{"formula": "orthorhombic Ca2SiS4 (calcium thiosilicate)", "sg": "Pnma", "xc": "HSE", "computed direct band gap [eV]": 4.26, "ρ_calc [g/cm3]": 2.25, "energy relative to the most stable decomposition products [meV/atom]": -37}
{"formula": "BaLu2S4", "sg": "Amm2", "xc": "r2SCAN+rVV10", "magnetization M [μ_B/atom]": 0.00}
{"formula": "LaCuSn", "sg": "P63/mmc", "xc": "r²SCAN", "volume [Å3/atom]": 25.2}
{"formula": "tetragonal Al3InAs4", "sg": "I-42m", "xc": "HSE", "computed direct band gap [eV]": 2.16}
{"formula": "cubic BeF2 (beryllium fluoride)", "sg": "I4132", "xc": "HSE", "computed direct band gap [eV]": 9.94}
{"formula": "cubic Ru2LiO4", "sg": "Fd-3m", "case": "double counting: following, kelvin: 600", "xc": "PBEsol+DMFT at 600 K, paramagnetic", "paramagnetic DMFT band gap [eV]": 0.0, "mass renormalisation factor within DMFT": 2.6, "DMFT electronic specific heat coefficient per formula unit [mJ/(mol K²)]": 79.6, "largest long-lived local moment along one axis in paramagnetic DMFT [μ_B]": 1.0, "max. local √⟨m_z²⟩ (DMFT) [μ_B]": 1.68}
{"formula": "tetragonal Ga2ZnGeAs4", "sg": "I-4", "xc": "r²SCAN", "ρ_calc [g/cm3]": 5.29, "energy relative to the most stable decomposition products [meV/atom]": 8, "cohesive energy [eV atom⁻¹]": 3.15}
{"formula": "orthorhombic Ag2WO4 (silver tungstate)", "sg": "Fddd", "xc": "r2SCAN+rVV10", "ρ_calc [g/cm3]": 7.30, "energy relative to the most stable decomposition products [meV/atom]": 56, "cohesive energy [eV atom⁻¹]": 5.11, "experiment": "Ag2WO4 (high-temperature, Pnn2): density = 7.88 g/cm³"}
{"formula": "hexagonal Zn3K2CsAs3", "sg": "P-62m", "xc": "HSEsol", "magnetization M [μ_B/atom]": 0.00}
{"formula": "trigonal Ni2H", "sg": "P-3m1", "xc": "PBEsol+Gutzwiller", "Gutzwiller mass enhancement m*/m": 1.19, "Gutzwiller linear specific-heat coefficient γ per f.u. [mJ/(mol K²)]": 7.8, "single-component local moment m_rms of the most magnetic site within the Gutzwiller approximation (GA) [μ_B]": 0.97}
{"formula": "monoclinic RuPS", "sg": "P21/c", "xc": "HSE", "computed bandgap energy [eV]": 2.14}
{"formula": "NaGdRe4O16·4H2O", "sg": "P-4n2", "xc": "r2SCAN+rVV10", "volume [Å3/atom]": 12.5, "experiment": "volume = 13.13 Å³/atom (diffraction)"}
{"formula": "tetragonal Co2YBaO5", "sg": "P4/mmm", "xc": "GGA-PBE", "enthalpy of formation [eV atom⁻¹]": -2.02, "experiment": "formation enthalpy = -2044 kJ/mol (with 5.018 oxygen atoms per formula unit, at 298 K, by solution calorimetry)"}
{"formula": "cubic Co3Na4O8", "sg": "P4132", "xc": "r2SCAN+U", "ρ_calc [g/cm3]": 4.12, "energy relative to the most stable decomposition products [meV/atom]": 85}
{"formula": "monoclinic LaLiRb2Cl6", "sg": "P21/c", "xc": "r2SCAN+rVV10", "G [GPa]": 8.9, "elastic modulus (E) [GPa]": 24}
{"formula": "tetragonal USb2 (uranium diantimonide)", "sg": "P4/nmm", "xc": "r2SCAN+rVV10", "computed bandgap energy [eV]": 0.00, "experiment": "band gap = 0 eV (a metal, no gap)"}